Simulation summary

Crystal; Space group; Case; Theory; Remark; Result; measured
GaIn3Se3S; Cm; uniaxial strain ∥ [001]: +1.5%; DFT-LDA; -; volume 26 Å³ per atom; -
A-type lanthanum oxide; -; uniaxial strain ∥ [1-100]: -1%; r2SCAN meta-GGA; -; "lattice constant a 3.908 Å; lattice constant c 6.136 Å; density 6.614 g/cm³; mean distance to the nearest neighbour 2.424 Å; shortest distance from O to its first shell of neighbours 2.360 Å; longest distance from O to its first shell of neighbours 2.743 Å"; unstrained La2O3 (P-3m1): a = 3.93, c = 6.12 Å (powder X-ray diffraction), density = 6.51 g/cm³ (approximate)
RhIrW2; Pmm2; -; HSE12; -; "density of states within about 0.2 eV of the Fermi level 0.483 states/eV per atom; mean Fermi velocity 6.749 10⁵ m/s"; -
Na3LuO3; Pm-3m; -; r2SCAN meta-GGA; -; "density 5.032 g/cm³; mean distance to the nearest neighbour 2.292 Å; lattice constant a 4.584 Å; mean distance from the Lu site to its 6 nearest neighbours 2.292 Å"; -
SrCaGe; F-43m; -; HSE06 hybrid DFT; -; mean electron mass 0.46 electron masses; -
RbSiH2; C2; -; r2SCAN meta-GGA; -; "density 1.982 g/cm³; mean distance to the nearest neighbour 1.873 Å; lattice constant a 11.73 Å; lattice constant b 5.475 Å; lattice constant c 7.987 Å; β of the conventional cell 130.9 °"; -
MoSTe; R3m; +2% isotropic strain within the (0001) plane; PBEsol on HSE06 bands with spin–orbit coupling; doubtful; "electron mobility at 300 K (mean over directions) 77.01 cm²/(V s); electron mobility at 300 K (in the strained plane, on average) 115.3 cm²/(V s); electron mobility at 300 K (normal to the strained plane) 0.494 cm²/(V s); hole mobility at 300 K (normal to the strained plane) 44.01 cm²/(V s)"; -
BiSrKI6; P312; -; MACE-MPA-0 (machine-learned potential); -; lowest optical phonon at the zone centre (negative if imaginary) 13.87 cm⁻¹; -
In4NPAs2; P3m1; -; DFT (PBEsol); -; "elastic constant C33 129.2 GPa; elastic constant C44 22.57 GPa; Poisson's ratio (Hill average) 0.333; Vickers hardness (empirical estimate) 3.773 GPa; longitudinal speed of sound in a polycrystal 4.202 km/s; transverse speed of sound in a polycrystal 2.104 km/s"; -
HfZr3O8; I-42m; -; r2SCAN meta-GGA; -; bulk modulus 194 GPa; -
Ba2SiO4 (barium orthosilicate); I4/mmm; -; r2SCAN meta-GGA; -; volume 14 Å³ per atom; Ba2SiO4 (Pnma): volume = 15.84 Å³/atom (diffraction)
NbCoSi; F-43m; -; GAM; -; calculated band gap 0.8 eV; -
GaHf2C; R-3m; -; optB86b-vdW; -; "density of states within about 0.2 eV of the Fermi level 0.276 states/eV per atom; mean Fermi velocity 6.094 10⁵ m/s"; -
CoAu2AgIn; P3m1; -; HSE06 hybrid DFT; -; volume 19 Å³ per atom; -
In2Te; C2/m; -; WC; -; density of states within about 0.2 eV of the Fermi level 0.412 states/eV per atom; -
ZnSiN2 (zinc silicon nitride); R3m; -1.5% equibiaxial strain in (10-10), other strain components zero; BLYP+D3(BJ); -; "energy relative to the unstrained cell 6.773 meV/atom; mean in-plane stress, positive in tension -7.014 GPa"; -